First-principles data

| compound | symmetry | system | method | remark | result | experimental value |
|---|---|---|---|---|---|---|
| ordered Ga0.6Al0.4As | I-4m2 | +3% uniaxial strain along [100] | TPSS | - | theoretical band-gap energy 0.80 eV | Ga0.6Al0.4As (alloy, F-43m): band gap = 1.92 eV (film, 296 K, band-edge photoluminescence peak energy, composition by AES) |
| UVC2 | Pnma | +1.5% uniaxial strain along [001] | DFT (r2SCAN) | - | volume per atom 12.0 Å³/atom | - |
| Sr2SnCl8 | C2/m | - | PET-MAD-S 1.6+D3(BJ) (machine-learned potential) | - | formation energy per atom -2.10 eV/atom | - |
| RbHgTlCl6 | P312 | on the lattice of CsHgTlCl6 | PET-OMAD-S (machine-learned potential) | - | bulk modulus B_0 11 GPa | - |
| Ba2DyBiO6 | Fm-3m | - | DFT (PBEsol) | - | unit cell dimension a 8.587 Å; theoretical density 7.784 g/cm^3; average nearest-neighbor distance 2.312 Å; distance from barium to the closest atom in its first coordination shell 3.036 Å; longest Ba bond length in the first coordination shell 3.036 Å | a = 8.583 Å (diffraction) |
| SrPdP2O6 | R3 | - | hybrid DFT (HSE06) | - | theoretical lowest direct band-gap energy E_dir 2.685 eV | - |
| Y6Cu2ZnAg3 | I4mm | - | hybrid DFT (HSE06) | - | theoretical band-gap energy 0.00 eV | - |
| SrBi2S4 | R-3m | - | DFT (LDA) | - | hole effective mass (harmonic mean over directions) 0.259 m_0; VRH shear modulus G 31.36 GPa; Hill Young's modulus E_H 79.34 GPa; second-order elastic constant C11 107.7 GPa; second-order elastic constant C12 33.49 GPa | - |
| TiW2S2Se4 | P3m1 | - | PBEsol+DMFT | - | maximum dynamically screened moment of a d shell in the paramagnetic state 0.096 Bohr magnetons; largest instantaneous d-electron local moment 1.464 Bohr magnetons; quasiparticle mass enhancement 1.074 | - |
| SrCaAsN | Cmcm | - | SevenNet-l3i5 (machine-learned potential) | - | frequency of the lowest Γ-point optical mode (negative values denote imaginary frequencies) -66.55 cm⁻¹ | - |
| TiInF6 | R-3 | - | WC | doubtful: it includes the strain energy of another functional's geometry | formation energy per atom -2.88 eV/atom | - |
| Sr2Cu3O5 | Immm | +0.75% shear strain between [010] and [001] | DFT (r2SCAN) | - | average nearest-neighbor distance 2.077 Å; distance from oxygen to the closest atom in its first coordination shell 1.921 Å; longest O bond length in the first coordination shell 2.134 Å | - |
| bismuth tetroxide | I41/amd | - | hybrid DFT (HSE06) | - | density of states N(E) averaged over approximately E_F ± 0.4 eV 0.192 states/eV per atom | - |
| Hf2MnIn | P4/mmm | - | vdW-DF2 | without LO-TO splitting | maximum zone-center phonon frequency (no LO-TO splitting) 186 cm⁻¹ | - |
| zinc(II) oxide | I4/m | - | BEEF-vdW | - | volume per atom 14.9 Å³/atom | ZnO (P63mc): volume = 11.90 Å³/atom (293 K, diffraction) |
| D03 Fe3Ga | - | - | DFT (PBEsol) | - | second-order elastic constant C12 188.9 GPa; second-order elastic constant C44 151.7 GPa; largest on-site spin moment 2.365 Bohr magnetons; isotropic Poisson ratio (VRH) 0.343 | ordered moment = 1.5 μB (for Fe, 298 K, site A) |
| Hf2SnGeO8 | Cmmm | - | DFT (r2SCAN) | - | bulk modulus B_0 230 GPa | - |
| rock-salt ScSe | Fm-3m | - | WC | - | density of states N(E) averaged over approximately E_F ± 0.2 eV 0.599 states/eV per atom; average electron speed at the Fermi level 6.627 10⁵ m/s | - |
| Sr2CaHf3O9 | Pm | - | r2SCAN+D3(BJ) | doubtful | hole effective mass (harmonic mean over directions) 1.023 m_0 | - |
| SrBi2SnO6 | R3 | -2.4% biaxial strain in the (10-10) plane | DFT (r2SCAN) | - | volume per atom 15.9 Å³/atom | - |
| ordered ZnSn0.5Ge0.5As0.5Sb1.5 | P1 | - | DFT (PBEsol) | - | longest Sb bond length in the first coordination shell 2.820 Å | - |
| BaAu2VSe4 | I222 | spins ferromagnetic | hybrid DFT (HSE06) | - | largest on-site spin moment 1.171 Bohr magnetons | - |
| LiAgC2 | P-6m2 | +1.5% biaxial strain in the (0001) plane | HSE12 | - | theoretical lowest direct band-gap energy E_dir 3.805 eV; hole effective mass (harmonic mean over directions) 1.260 m_0 | - |
| Zr2PdAuGa2 | P-3m1 | P-3m1 order with 25% unlike pairs | hybrid DFT (HSE06) | - | density of states N(E) averaged over approximately E_F ± 0.4 eV 0.422 states/eV per atom | - |
| KIn3I4 | Cmmm | - | DFT (r2SCAN) | - | Debye temperature from elastic constants 111.2 K | - |
| CoNi3 | P-6m2 | +1% biaxial strain in the (0001) plane | N12 | - | magnetization M 0.83 μ_B/atom | unstrained CoNi3 (Fm-3m): saturation moment per atom = 0.9 μB (extrapolated to 0 K and infinite field, magnetic induction) |
| rhombohedral LaNiO3 | - | -1.5% biaxial strain in the (0001) plane | hybrid DFT (HSE06) | - | theoretical band-gap energy 0.00 eV | unstrained LaNiO3 (R-3c): band gap = 0 eV (a metal, no gap) |
| MnFe2Pt9 | P4/mmm | - | hybrid DFT (HSE06) | not the ground state | density of states N(E) averaged over approximately E_F ± 0.4 eV 0.366 states/eV per atom; spin polarisation near the Fermi level 4.15 %; largest on-site spin moment 4.352 Bohr magnetons | - |
| Ag2Li2TiS4 | I-42m | +2% uniaxial strain along [001] | DFT (r2SCAN) | - | lowest photon energy hν with α ≥ 10 μm⁻¹ 2.509 eV; power reflection coefficient at 589 nm 24.11 %; refractive index n (λ = 589 nm) 2.929; extinction coefficient at 589 nm 0.001; refractive index n (λ = 193 nm) 2.048; extinction coefficient at 193 nm 0.968 | - |
| Sr2AgTl | P21/m | - | BEEF-vdW | - | density of states N(E) averaged over approximately E_F ± 0.2 eV 0.861 states/eV per atom | - |
| Ba4WSnO8 | P4/mmm | - | DFT (PBEsol) | - | formation energy per atom -2.52 eV/atom | - |
| Pb3MgSe4 | R-3m | -1.5% uniaxial strain along [1-100] | DFT (r2SCAN) | - | electron effective mass m* 0.24 m_0 | - |